First-principles data

DFT-r2SCAN gives the (20-1) Ca2Rh3Si5 surface (C2/c, monoclinic) a surface energy of 1.3 J/m2.

DFT-r2SCAN predicts that Sc5Ru (C2/m) has a density of 4.06 g/cm³, an energy above competing phases of 33 meV/atom, a cohesive energy of 4.63 eV/atom and a states at Fermi level of 0.77 per eV per atom.

DFT-r2SCAN gives the (310) tetragonal strontium titanate surface (I4/mcm, tetragonal) a surface energy of 1.2 J/m2.

r²SCAN+U predicts that NaLi23Mn4Cl32 (C2/m, monoclinic) (remark: the magnetic order is undecided) has a largest atomic moment of 4.48 μB, a magnetisation of 0.00 T and a lead of parallel spins over the best other order of -1 meV per magnetic atom.

DFT-r2SCAN gives the point defect He_i in YZrN2 (R-3m, rhombohedral) a binding energy of one added He atom of -3.03 eV, a volume that one added He atom takes up of 4.5 Å³ and a change of the cell's net moment with one He atom added of 0.00 μB.

r²SCAN+rVV10 predicts that AgCdAlTe3 (I-42d) has a theoretical band gap of 1.4 eV.

DFT-r2SCAN gives the (110) Ni2CrS4 surface (Imma, orthorhombic) (remark: on the NiCrS4 side of (110), C next to Cr, H to S) a barrier to splitting gaseous CH4 in r2SCAN of 1.482 eV, a barrier to splitting adsorbed CH4 in r2SCAN of 1.58 eV, a transition-state energy for splitting CH4 in r2SCAN of 1.48 eV and an energy of CH4's fragments side by side in r2SCAN of 1.04 eV.

Experimentally, AlP (F-43m) has a smallest direct gap of 3.62 eV (experimental value from Madelung's handbook). G0W0@r²SCAN gives cubic aluminum phosphide (start: r²SCAN) a least direct gap by G0W0 from r2SCAN of 4.27 eV and an excess of the least direct gap over the band gap by G0W0 from r2SCAN of 1.59 eV.

DFT-r2SCAN predicts that vanadium monoselenide (VSe) (Pnma, orthorhombic) (spin-restricted) has a density of 6.77 g/cm³, a cohesive energy of 4.28 eV/atom and a states at Fermi level of 0.475 per eV per atom.

r²SCAN+rVV10 gives Li2FeW2O8 (P-1, triclinic) a density of 6.97 g/cm³, an energy above competing phases of -8 meV/atom and a cohesive energy of 5.96 eV/atom.

DFT-r2SCAN predicts that Ca2GaSbO6 (P21/c) has a bulk modulus of 174 GPa.

RPBE gives the (210) surface of NbPtSi (Pnma) an adsorption energy of C by RPBE of 2.00 eV.

r²SCAN+rVV10 gives LiEu2Hg (P4/mmm) a volume of 30 Å³/atom.

an optimally tuned hybrid with spin-orbit coupling gives 2H-molybdenum disulfide a theoretical band gap of 1.3 eV.

DFT-HSE06 predicts that SrZnOSe (P63mc, hexagonal) has a theoretical least direct gap of 3.14 eV, a theoretical band gap with spin-orbit coupling of 3.01 eV, a density of 4.94 g/cm³ and an energy above competing phases of -7 meV/atom.

a hydrogen-like model (on r²SCAN+rVV10's band mass) gives the point defect Al_i in Bi3SbTe6 (P21/m, monoclinic) (remark: a hydrogen-like estimate) a defect's donor level, below the conduction-band bottom of 0.00 eV.